First-principles data

monoclinic Sr₂GeS₄ (space group P2₁/m, No. 11) was studied in AM05, where its cell volume per atom equals 25.2 Å3/atom.

AlNbO4 (space group Pnc2) (+0.8% uniaxial strain along [100]) was studied in r²SCAN, where its cell volume per atom equals 10.1 Å3/atom.

Within MACE-MPA-0 (machine-learned potential), monoclinic Ca₂InSbO₆ (space group C2/m, No. 12) (+1.6% (100) biaxial strain) is found to have a cell volume per atom of 13.4 Å3/atom.

Within PET-MAD-S 1.6 (machine-learned potential), rhombohedral CdZn₄S₄Te (space group R3m, No. 160) is found to have a cell volume per atom of 22.4 Å3/atom.

cubic Y₂CuGa (space group Fm-3m, No. 225) was studied in PET-OMAD-S (machine-learned potential), where its cell volume per atom equals 21.2 Å3/atom.

Within r²SCAN, La2CdCuSi2 (space group P-6m2) is found to have a cell volume per atom of 23.4 Å3/atom.

tetragonal Ta₂MoAlN₂ (space group P4/nmm, No. 129) was studied in OFR2, where its cell volume per atom equals 12.1 Å3/atom.

tetragonal MgAg₂SnSe₄ (space group P-42m, No. 111) (+1.5% axial strain in the [001] direction) was studied in GGA-PBEsol, where its cell volume per atom equals 26.8 Å3/atom.

ZrMoS4 (space group Pm) (-1.5% biaxial strain in the (001) plane) was studied in GFN1-xTB (tight binding) (remark: doubtful: it relaxed to a cell whose proportions differ from the given one's by over 8%), where its cell volume per atom equals 18.9 Å3/atom.

Within r2SCAN+D3(BJ), tetragonal MgGa₃ (space group I4/mmm, No. 139) is found to have a cell volume per atom of 17.4 Å3/atom.

Within PET-OMat-S (machine-learned potential), CuHg2GaSe4 (space group I-4) is found to have a cell volume per atom of 26.4 Å3/atom.

Hg2SeTe (space group R3m) was studied in PET-MAD-S 1.6 (machine-learned potential), where its cell volume per atom equals 32.6 Å3/atom.

Within GGA-PBEsol, trigonal GaBAsSb (space group P3m1, No. 156) is found to have a cell volume per atom of 20.3 Å3/atom.

cubic Ba₂YAuO₆ (space group Fm-3m, No. 225) was studied in MACE-MPA-0 (machine-learned potential), where its cell volume per atom equals 15.2 Å3/atom.

orthorhombic Al₂NP (space group Pmn2₁, No. 31) (-1% (001) biaxial strain) was studied in PET-MAD-S 1.6 (machine-learned potential), where its cell volume per atom equals 14.5 Å3/atom.

Li4TeSeS4 (space group C2/m) was studied in HSE, where its cell volume per atom equals 19.0 Å3/atom.

hexagonal Zn₃GeAl (space group P6₃mc, No. 186) was studied in GGA-PBEsol, where its cell volume per atom equals 15.6 Å3/atom.

Within GGA-PBEsol, tetragonal PbTiO₃ is found to have a cell volume per atom of 12.7 Å3/atom. Experimentally, PbTiO3 (P4mm) has a volume of 12.62 Å³/atom (298 K, diffraction).

Within GGA-PBEsol, fluorite-type LuH₂ is found to have a cell volume per atom of 10.2 Å3/atom. Experimentally, it has a volume of 10.62 Å³/atom (diffraction).

Within r2SCAN+D3(BJ)-ATM, monoclinic Ca₃AsF₃ (space group P2₁/m, No. 11) is found to have a cell volume per atom of 21.1 Å3/atom.

Within GGA-PBEsol, cubic TaAuZn₂ (space group Fm-3m, No. 225) is found to have a cell volume per atom of 15.3 Å3/atom.

Within r²SCAN, orthorhombic WTi₂Si₆ (space group C222, No. 21) is found to have a cell volume per atom of 13.7 Å3/atom.

tetragonal Ca₂SbBr (space group P4/mmm, No. 123) was studied in SOGGA, where its cell volume per atom equals 29.4 Å3/atom.

Within GGA-PBEsol, hexagonal Ga2S3 (space group P61) (+2% biaxial strain in the (0001) plane) is found to have a cell volume per atom of 22.1 Å3/atom. In the lab, unstrained Ga2S3 (Cc) shows a volume of 21.34 Å³/atom (294 K, diffraction).